Task: estimate the SevenNet-0 (machine-learned potential) result for AlGaO3 [R3c].
Answer: mean atomic volume 9.4 Å³ per atom

Task: estimate the WC result for CrMoN2 [R-3m] (remark: not the ground state).
Answer: magnetic moment 0.65 μB/atom

Q: What does SCAN give for O3SrTi [Amm2]?
A: The calculated minimum vertical band gap is 2.811 eV.
In experiments on O3SrTi (cubic perovskite), the smallest direct gap is 3.75 eV (298 K, Gamma-Gamma).

Q: What does rev-vdW-DF2 give for alpha-OSn?
A: The mean atomic volume is 17.9 Å³ per atom.
Experiment gives it a volume of 17.48 Å³/atom (diffraction).

Task: estimate the DFT (LDA) result for In2PSb [P3m1].
Answer: ΔE_f -0.10 eV atom⁻¹

Task: estimate the GLLB-SC result for vacancy-ordered double perovskite Cs2TeCl6 [Fm-3m] (-1.5% uniaxial strain along [110], other dimensions held) (remark: doubtful).
Answer: CBM effective mass 0.73 m₀

Task: estimate the DFT-r2SCAN result for In3N4Sc [Pm-3m].
Answer: Poisson's ratio from the Hill-averaged bulk and shear moduli 0.256, polycrystalline P-wave velocity 6.764 km s⁻¹, aggregate shear-wave velocity V_S 3.874 km s⁻¹ and Debye temperature derived from elastic moduli 553.5 K

Q: What does PET-MAD-S 1.6 (machine-learned potential) give for Cd4SSe2Te [Pm]?
A: The incompressibility is 47 GPa.

Q: What does DFT-PBEsol give for C2HfSi [P3m1]?
A: The calculated minimum vertical band gap is 0.764 eV.

Task: estimate the GLLB-SC result for Li3As [P6/mmm] (remark: doubtful).
Answer: CBM effective mass 0.42 m₀

Q: What does DFT-PBEsol give for BaCd2MgO4 [P4/mmm]?
A: The mean atomic volume is 15.2 Å³ per atom.

Q: What does DFT-PBE give for wurtzite CdSe [P6_3mc]?
A: The mean atomic volume is 29.8 Å³ per atom.
As measured, CdSe (P63mc) has a volume of 28.05 Å³/atom (diffraction).

Task: estimate the vdW-DF2 result for a sheet of NiClI (-1% biaxial strain in its plane).
Answer: maximum local spin moment 1.382 μ_B, strain-induced change in total energy 1.385 meV atom⁻¹ and mean normal membrane stress (tension positive) -0.539 N/m

Q: What does BLYP give for CaO6SrTi2 [I-42m] (-3.6% (001) biaxial strain, out-of-plane dimension fixed)?
A: The calculated bandgap energy is 2.47 eV.

Task: estimate the DFT-PBEsol result for Fe2MgO6Sr3 [P4/mmm].
Answer: calculated bandgap energy 0.00 eV

Q: What does DFT-PBEsol give for Ru3Pt [Pmm2]?
A: The ΔE_f is 0.04 eV atom⁻¹.

Task: estimate the DFT-PBEsol result for Mg5Zn2O7 [C2/m] (+1.5% biaxial strain in the (100) plane) (remark: doubtful).
Answer: hole effective mass (harmonic mean over directions) 1.396 m₀

Q: What does PBE+U give for CsF6HgMnRb [P4_2/mmc]?
A: The magnetic moment is 0.50 μB/atom.

Task: estimate the PET-MAD-S 1.6 (machine-learned potential) result for InSb [P6_3/mmc].
Answer: ΔE_f 0.00 eV atom⁻¹
Measurements on InSb (F-43m) find a formation enthalpy of -0.158 eV/atom (298.15 K).

Q: What does GW (G₀W₀@PBE) give for Mg5Se2Te3 [C2/m] (+3.38% shear, axes [100] and [010])?
A: The calculated bandgap energy is 1.52 eV.

Q: What does DFT-PBE give for MoN7W6 [Cm] (under uniaxial strain of +0.5% in the [010] direction)?
A: The electronic DOS in a window of about ±0.4 eV centered on the Fermi energy is 0.531 states/eV per atom, the strain-induced change in total energy is 0.418 meV atom⁻¹ and the applied uniaxial stress (σ > 0 for tension) is 2.559 GPa.

Task: estimate the DFT-PBE result for AlN3Sc2 [P-3m1] (under uniaxial strain of -0.8% in the [0001] direction).
Answer: mean atomic volume 10.4 Å³ per atom

Task: estimate the DFT-PBE result for Au2CsRb [Fm-3m].
Answer: ΔE_f -0.31 eV atom⁻¹

Q: What does PBE+U give for FeLiO7P2 [P2_1]?
A: The mean atomic volume is 12.2 Å³ per atom.
Experiment gives FeLiO7P2 (P21) a volume of 11.51 Å³/atom (diffraction).